DFT (PBEsol) gives CdPd (space group No. 51) (at the lattice parameters of PdAg) a mean distance to the nearest neighbour of 2.748 Å and a mean distance from the Cd site to its 12 nearest neighbours of 2.810 Å. PET-OMat-S (machine-learned potential) gives RuMnTa₂ (space group No. 225) a bulk modulus of 240 GPa. HSE06 hybrid DFT gives Sc₆SiGeC₂ (space group No. 225) (biaxial ε∥ = -1.6%, (001) plane) (remark: without LO-TO splitting) a highest zone-center phonon of 634 cm-1. r2SCAN meta-GGA predicts that AgPtZn₂ (space group No. 123) has a volume of 14.7 Å³/atom. HSEsol gives RhPd2Sn (space group P4/mmm) (on the lattice of RhNi2Sn) a lowest optical phonon at the zone centre (negative if imaginary) of 169.0 cm⁻¹. DFT (PBEsol) gives Bi₂Sr₂O₇ (space group No. 74) (-2.4% [001] uniaxial strain, lateral dimensions fixed) an energy relative to the unstrained cell of 5.311 meV/atom and a uniaxial stress, positive in tension of -4.797 GPa. PET-OMat-S (machine-learned potential) predicts that Co₂RuFeZr₂Sc₂ (space group No. 107) has a shear modulus (Hill average) of 61.01 GPa, a Young's modulus (Hill average) of 158.7 GPa, a highest zone-centre vibration of the computed cell of 298.9 cm⁻¹, an energy of mixing from ScZrRuCo and ScZrFeCo in the P4mm structure of 6.186 meV/atom, a Poisson's ratio (Hill average) of 0.300 and a longitudinal speed of sound in a polycrystal of 5.508 km/s. DFT-LDA predicts that Sc₂Y₂As₃S (space group No. 65) has a calculated band gap of 0.00 eV. In the lab, GaSe (P63/mmc) at ambient pressure shows a volume of 24.13 Å³/atom (diffraction). r2SCAN+D3(BJ) gives gamma′-GaSe (space group No. 166) (under 2 GPa pressure) a volume of 23.2 Å³/atom. r2SCAN meta-GGA gives Cd4S3Se (space group Pmm2) a static dielectric constant of 9.4. r2SCAN meta-GGA predicts that CaSrBaAs₂ (space group No. 36) has a hole mass (harmonic mean over directions) of 0.610 m_e. PET-OMAD-S (machine-learned potential) predicts that Ga₂ZnAuSr (space group No. 119) has a shear modulus (Hill average) of 28.41 GPa, a Young's modulus (Hill average) of 74.24 GPa, an elastic constant C11 of 111.3 GPa, an elastic constant C12 of 22.33 GPa, an elastic constant C13 of 51.30 GPa and an elastic constant C33 of 109.0 GPa. r2SCAN+SOC gives YZrCu2Sn2 (space group P-6m2) a density of states within about 0.2 eV of the Fermi level of 0.342 states/eV per atom. DFT (PBEsol) gives 2H-CuYO₂ (+2.4% [11-20]/[1-100] shear strain) a lowest optical phonon at the zone centre (negative if imaginary) of 37.41 cm⁻¹, a mean electronic relative permittivity of 5.068 and a long-wavelength refractive index (mean over directions) of 2.251. MACE-MPA-0 (machine-learned potential) predicts that Zn₂AgLa (space group No. 216) (remark: without LO-TO splitting) has a highest zone-center phonon of 136 cm-1. optPBE-vdW gives TiP-type ZrAs a density of states within about 0.2 eV of the Fermi level of 0.346 states/eV per atom. DFT (PBEsol) gives Mg₂Cd₂S₃Se (space group No. 25) (under 1 GPa pressure) a lowest optical phonon at the zone centre (negative if imaginary) of 42.29 cm⁻¹, a mean electronic relative permittivity of 5.294 and a long-wavelength refractive index (mean over directions) of 2.301. DFT-LDA gives CaSr₃O₄ (space group No. 221) (uniaxial strain ∥ [001]: +1%) a calculated smallest direct gap of 3.097 eV. DFT (PBEsol) predicts that Al₂CuAg (space group No. 139) (remark: without LO-TO splitting) has a highest zone-center phonon of 287 cm-1. DD-r2SCANH gives tetragonal perovskite NbKO₃ a calculated smallest direct gap of 4.457 eV. N12 gives HgCu₂SiS₄ (space group No. 7) a hole mass (harmonic mean over directions) of 0.656 m_e. PET-OMAD-S (machine-learned potential) gives AlGaTe₃ (space group No. 155) a formation energy of -0.23 eV/atom. HSE06 hybrid DFT gives CaAgZnSi2 (space group I-4m2) a volume of 18.7 Å³/atom. r2SCAN+SOC gives CuPdLa₂Ge₂ (space group No. 187) a density of states within about 0.2 eV of the Fermi level of 0.487 states/eV per atom. N12 predicts that GaYCu₂Se₄ (space group No. 121) (at the lattice parameters of Cu₂InGaSe₄) has a calculated band gap of 1.21 eV. WC predicts that PdIrNb₆ (space group No. 139) has a density of states within about 0.2 eV of the Fermi level of 1.050 states/eV per atom. DFT-LDA predicts that Cd₄Mg₂S₃Se₃ (space group No. 156) has a hole mass (harmonic mean over directions) of 0.315 m_e. Measurements on unstrained SnSe (orthorhombic GeS type, Pnma) find a band gap of 0.9 eV. HSE06 hybrid DFT gives orthorhombic SnSe (space group No. 62) (uniaxial strain ∥ [100]: -0.8%) a calculated band gap of 1.05 eV. DFT-LDA predicts that BiCaTe₃ (space group No. 12) has a calculated smallest direct gap of 0.723 eV. HSE06 hybrid DFT gives Al₄PNSb₂ (space group No. 115) a formation energy of -0.29 eV/atom. DFT (PBEsol) gives Hf₂S₃Te (space group No. 156) a density of states within about 0.2 eV of the Fermi level of 0.228 states/eV per atom. MACE-MPA-0 (machine-learned potential) predicts that AuBaSi₂P₃ (space group No. 11) has a formation energy of -0.43 eV/atom.